C20H12FeN8Pt (P-1): calculated and measured properties

Volume. Calculations give 10.8 Å³/atom with r2SCAN+rVV10. Experiment gives 11.27 Å³/atom (200 K, diffraction).